Ge5SiN8 (space group Pm), neutral N vacancy (site 6 of 8), 28-atom cell; PBEsol (remark: doubtful); calculated widest gap near the Fermi level 0.714 eV
MoSeTe (space group #186); HSE06@PBE; calculated widest gap near the Fermi level 1.079 eV; calculated gap between filled and empty levels 1.079 eV
Sn<sub>2</sub>ZrPtS<sub>4</sub>Se<sub>4</sub>, atomically thin sheet; HSE06; calculated widest gap near the Fermi level 1.228 eV; calculated gap between filled and empty levels 1.228 eV
In<sub>5</sub>GaN<sub>6</sub> (space group #25), neutral nitrogen monovacancy (V<sub>N</sub>) (site 3 of 4), 24-atom cell; r2SCAN+D3(BJ)-ATM; calculated widest gap near the Fermi level 0.572 eV; calculated gap between filled and empty levels 0.000 eV
ordered CdS<sub>0.5</sub>Se<sub>0.5</sub> (space group #156), substitutional indium impurity at the cadmium site (In<sub>Cd</sub>) (next to 3 S and 1 Se), 1 in 18; LDA; calculated widest gap near the Fermi level 0.342 eV; calculated gap between filled and empty levels 0.000 eV
ordered Cd<sub>0.2</sub>Hg<sub>0.4</sub>Zn<sub>0.4</sub>Te (space group #44); HSE06@PBE; calculated widest gap near the Fermi level 0.937 eV; calculated gap between filled and empty levels 0.937 eV
ordered Mg<sub>0.5</sub>Zn<sub>0.5</sub>Rh<sub>2</sub>O<sub>4</sub> (space group #216), neutral oxygen monovacancy (V<sub>O</sub>) (next to 3 Rh and 1 Zn), 28-atom cell; HSE06@PBE; calculated widest gap near the Fermi level 2.377 eV; calculated gap between filled and empty levels 2.377 eV
HfZrO4 (space group P-4m2); HSE06; calculated widest gap near the Fermi level 5.955 eV; calculated gap between filled and empty levels 5.955 eV
ordered W<sub>0.25</sub>Mo<sub>0.75</sub>S<sub>2</sub> (space group #25), neutral sulfur monovacancy (V<sub>S</sub>) (site 1 of 4), 24-atom cell; PBE+D3(BJ); calculated widest gap near the Fermi level 0.270 eV; calculated gap between filled and empty levels 0.270 eV
B-Ta<sub>2</sub>O<sub>5</sub>, substitutional nitrogen impurity at the oxygen site (N<sub>O</sub>) (site 2 of 3), 5% N; HSE06@PBE; calculated widest gap near the Fermi level 2.362 eV; calculated gap between filled and empty levels 1.340 eV; net spin moment of the cell 1 μB; largest spin moment on one atom 0.244 μB; vs experiment: undoped Ta2O5 (phase not stated): band gap 4.0 eV (approximate)
CdCl2 (space group C2/m), In substituting for Cd, 1 in 12; PBE+D3(BJ); calculated widest gap near the Fermi level 2.363 eV; calculated gap between filled and empty levels 0.182 eV; vs experiment: undoped CdCl2 (phase not stated): band gap 6.7 eV (35 K, approximate, onset of interband transition above exciton peak, reflectance)
RbAuO (space group #139); HSE06@PBE; calculated widest gap near the Fermi level 2.851 eV; calculated gap between filled and empty levels 2.851 eV
PdSeO<sub>3</sub>, neutral selenium monovacancy (V<sub>Se</sub>) in a sheet, 20-atom cell; HSE06 (remark: doubtful); calculated widest gap near the Fermi level 2.205 eV
ordered MoS<sub>0.5</sub>Se<sub>1.5</sub> (space group #156); PBE+rVV10L; calculated widest gap near the Fermi level 0.654 eV; calculated gap between filled and empty levels 0.654 eV
ordered In<sub>0.5</sub>Al<sub>0.5</sub>P<sub>0.5</sub>As<sub>0.5</sub> (space group #160); PBEsol+D3; calculated widest gap near the Fermi level 0.553 eV; calculated gap between filled and empty levels 0.553 eV
ordered Sn<sub>0.5</sub>Ge<sub>1.5</sub>SiN<sub>4</sub> (space group #6), neutral nitrogen monovacancy (V<sub>N</sub>) (site 4 of 8), 28-atom cell; HSE06 (remark: doubtful); calculated widest gap near the Fermi level 1.731 eV; net spin moment of the cell 0.000 μB; largest spin moment on one atom 0.000 μB
ordered MgGe<sub>0.5</sub>Si<sub>0.5</sub>N<sub>2</sub> (space group #7), neutral magnesium monovacancy (V<sub>Mg</sub>) (site 1 of 2), 32-atom cell; rSCAN; calculated widest gap near the Fermi level 3.236 eV; calculated gap between filled and empty levels 0.000 eV
GeSiN<sub>2</sub>O (space group #8), neutral oxygen monovacancy (V<sub>O</sub>) (next to 2 Ge), 30-atom cell; HSE06@PBE; calculated widest gap near the Fermi level 4.153 eV; calculated gap between filled and empty levels 4.153 eV
HfZr2TiO8 (space group I-4), neutral Zr vacancy (4-fold site), 24-atom cell; HSE03; calculated widest gap near the Fermi level 4.769 eV; calculated gap between filled and empty levels 4.769 eV
HfS2, I substituting for S in a sheet, 1 in 24; LDA; calculated widest gap near the Fermi level 1.030 eV; calculated gap between filled and empty levels 0.000 eV
double perovskite Sr<sub>2</sub>MgWO<sub>6</sub> (space group #87); PBE; calculated widest gap near the Fermi level 3.185 eV; calculated gap between filled and empty levels 3.185 eV; vs experiment: band gap 3.6 eV (powder, diffuse reflectance)
ordered Sc<sub>0.25</sub>Ga<sub>0.25</sub>Al<sub>0.5</sub>N (space group #6), neutral nitrogen interstitial (N<sub>i</sub>), 32-atom cell; r²SCAN; calculated widest gap near the Fermi level 1.727 eV; calculated gap between filled and empty levels 0.860 eV
GeSi<sub>2</sub>N<sub>4</sub> (space group #74), substitutional bismuth impurity at the germanium site (Bi<sub>Ge</sub>), 1 in 4; LAK; calculated widest gap near the Fermi level 0.997 eV; calculated gap between filled and empty levels 0.000 eV
Sb<sub>2</sub>SeTe<sub>2</sub> (space group #1), neutral interstitial oxygen atom (O<sub>i</sub>), 30-atom cell; HSEsol; calculated widest gap near the Fermi level 0.528 eV; calculated gap between filled and empty levels 0.528 eV; vs experiment: undoped Sb2SeTe2 (alloy, R-3m): band gap 0.38 eV (4.2 K, infrared transmission)